Calculated properties

HSE12 predicts that a (010)-oriented F$_5$InTi surface (#44) (d$_{slab}$ = 4.5 Å) has an IP of 8.2 eV.
MS1 predicts that a sheet of TiSe2 (P-3c1) (2 layers) has an IP of 5.4 eV.
r2SCAN predicts that a (010)-oriented BaF$_8$Sn$_2$V surface (#2) (d$_{slab}$ = 11.0 Å) has an IP of 3.2 eV.
r2SCAN gives a (100)-oriented F$_7$RbTl$_2$ surface (#65) (d$_{slab}$ = 6.9 Å) an IP of 9.0 eV.
HSE06 gives a (001)-oriented lanthanum tantalate surface (#88) (d$_{slab}$ = 11.5 Å) an IP of 7.9 eV.
HSE12s predicts that the (010) surface of Ga3Al2As4Sb (Cm) (8.2 Å film) has an IP of 5.5 eV.
r2SCAN gives a (0001) film of Ba2NiF6 (about 9 Å thick (on the ordered crystal's own axes)) an IP of 4.5 eV.
r²SCAN+D3(BJ) predicts that a two-dimensional crystal of PtSSe (#8) (layer count 2) (remark: doubtful) has an IP of 5.6 eV.
r2SCAN predicts that a (100)-oriented ordered AlP$_{0.6}$Sb$_{0.4}$ surface (#44) (d$_{slab}$ = 6.1 Å) has an IP of 5.4 eV.
r²SCAN+D3(BJ) gives a (001)-oriented dibarium silicide surface (#62) (d$_{slab}$ = 14.9 Å) an IP of 2.0 eV.
In the lab, CdSe (P63mc) shows an ionisation energy of 6.6 eV (photoemission threshold). HSEsol gives a (001)-oriented cadmium selenide surface (#136) (d$_{slab}$ = 8.6 Å) an IP of 6.4 eV.
HSE06 predicts that a (001)-oriented AgCsS$_3$Te surface (#14) (d$_{slab}$ = 4.1 Å) has an IP of 4.9 eV.